palmierite-type Ba3V2O8, substitutional calcium on the barium site (Ca_Ba) (6-fold site), dopant: Ca, 16.7%; LDA; theoretical largest gap near EF 3.790 eV; theoretical HOMO-LUMO energy gap ΔEHL 3.790 eV; vs expt.: undoped Ba3V2O8 (R-3m): band gap 3.57 eV (powder, UV-vis diffuse reflectance)
triclinic K2WO3S in P-1, substitutional niobium on the tungsten site (NbW), sublattice concentration 1/4; ωB97X (remark: doubtful); theoretical largest gap near EF 7.550 eV
rhombohedral Ba4N2HI in R-3m, substitutional sulfur on the iodine site (SI), sublattice concentration 1/4; HSE06; theoretical largest gap near EF 1.337 eV; theoretical HOMO-LUMO energy gap ΔEHL 0.000 eV; total spin moment per cell 1 μ_B; largest local magnetic moment (spin contribution) 0.406 μ_B
TiI2O7 in Cmc21, neutral I vacancy, 40-atom cell; r²SCAN; theoretical largest gap near EF 1.565 eV; theoretical HOMO-LUMO energy gap ΔEHL 1.565 eV
orthorhombic ordered Mg0.4Cd0.6S0.6Se0.4 in Imm2, substitutional arsenic on the sulfur site (AsS) (site 2 of 3), sublattice concentration 1/9; HSE06; theoretical largest gap near EF 1.089 eV; theoretical HOMO-LUMO energy gap ΔEHL 0.796 eV; total spin moment per cell 1 μ_B; largest local magnetic moment (spin contribution) 0.429 μ_B
scheelite-type BaWO4 in I41/a, Ag substituting for W, 1 in 8; r²SCANh; theoretical largest gap near EF 1.881 eV; theoretical HOMO-LUMO energy gap ΔEHL 1.243 eV; total spin moment per cell 3 μ_B; largest local magnetic moment (spin contribution) 0.638 μ_B
CaSnO3 in R-3; PBEsol+U; theoretical largest gap near EF 3.069 eV; theoretical HOMO-LUMO energy gap ΔEHL 3.069 eV; vs expt.: band gap 4.4 eV (powder, optical absorption)
SnSiGe2 in Cm, neutral Sn-on-Si antisite (site 2 of 4), 32-atom cell; HSE06; theoretical largest gap near EF 0.590 eV; theoretical HOMO-LUMO energy gap ΔEHL 0.590 eV
rhombohedral Y3ScO6 in R-3, Mn substituting for Y, 16.7% Mn substitution; r²SCAN+SOC (remark: doubtful); theoretical largest gap near EF 1.560 eV
triclinic Na4MoN2O2 in P-1, substitutional chlorine on the oxygen site (ClO) (4-fold site), sublattice concentration 1/8; LDA (remark: doubtful); theoretical largest gap near EF 1.495 eV
scheelite-type SrMoO4 in I41/a, substitutional indium on the strontium site (InSr), sublattice concentration 1/4; DD-r²SCANH; theoretical largest gap near EF 3.231 eV; theoretical HOMO-LUMO energy gap ΔEHL 1.737 eV; total spin moment per cell 1 μ_B; largest local magnetic moment (spin contribution) 0.502 μ_B
rhombohedral gold cobalt oxide (AuCoO2) in R-3m, neutral gold antisite on the cobalt site (AuCo), 28-site supercell; HSE06 (remark: doubtful: the run may have ended in a false, metastable or unconverged electronic or spin state); theoretical largest gap near EF 0.756 eV; theoretical HOMO-LUMO energy gap ΔEHL 0.000 eV
monoclinic HfGeO4 in C2/c, substitutional bismuth on the hafnium site (BiHf), sublattice concentration 1/4; SCAN+rVV10; theoretical largest gap near EF 3.334 eV; theoretical HOMO-LUMO energy gap ΔEHL 0.000 eV
monoclinic ordered Sn0.125Si0.875 in P2/m; HSE06; theoretical largest gap near EF 0.840 eV; theoretical HOMO-LUMO energy gap ΔEHL 0.840 eV
GeAsSe, substitutional silicon on the arsenic site (SiAs) in a sheet, sublattice concentration 1/12; HSE06 (remark: doubtful: the step to a band edge, which was taken from another method's bands, may not hold here); theoretical largest gap near EF 1.104 eV
trigonal ordered ZnSe0.5Te0.5 in P3m1, neutral missing zinc atom (VZn) (site 4 of 8), 48-site supercell; r²SCAN0 (remark: doubtful: a hybrid seldom loses a moment, so this one has probably kept a false state from its start); theoretical largest gap near EF 2.120 eV; theoretical HOMO-LUMO energy gap ΔEHL 0.000 eV; total spin moment per cell 0.000 μ_B; largest local magnetic moment (spin contribution) 0.081 μ_B; vs expt.: undoped ZnSe0.5Te0.5 (alloy, F-43m): band gap 2.3 eV
zircon-type LuVO4 in I41/amd, substitutional germanium on the vanadium site (Ge_V), sublattice concentration 1/6; HSE06; theoretical largest gap near EF 3.880 eV; theoretical HOMO-LUMO energy gap ΔEHL 0.649 eV; total spin moment per cell 1 μ_B; largest local magnetic moment (spin contribution) 0.207 μ_B; vs expt.: undoped LuVO4 (I41/amd): band gap 3.8 eV (single crystal)
Bi2Sb4S4Te5, isolated sheet; LDA; theoretical largest gap near EF 0.457 eV; theoretical HOMO-LUMO energy gap ΔEHL 0.457 eV
hexagonal-diamond Ge; HSE06; theoretical largest gap near EF 0.359 eV; theoretical HOMO-LUMO energy gap ΔEHL 0.359 eV
Sc7AlN8 in P2/m; HSE06; theoretical largest gap near EF 1.088 eV; theoretical HOMO-LUMO energy gap ΔEHL 1.088 eV
monoclinic ordered ZnS0.375Se0.25Te0.375 in Pm; HSE06; theoretical largest gap near EF 1.928 eV; theoretical HOMO-LUMO energy gap ΔEHL 1.928 eV
trigonal CdZn2STe2 in P3m1; r²SCAN+SOC; theoretical largest gap near EF 0.881 eV; theoretical HOMO-LUMO energy gap ΔEHL 0.881 eV
RbKFe2Se4 in C2; HSE06; theoretical largest gap near EF 2.104 eV; theoretical HOMO-LUMO energy gap ΔEHL 2.104 eV; largest local magnetic moment (spin contribution) 3.730 μ_B
rhombohedral ordered PbS0.375Se0.125Te0.5 in R-3m; r²SCAN+rVV10; theoretical largest gap near EF 0.784 eV; theoretical HOMO-LUMO energy gap ΔEHL 0.784 eV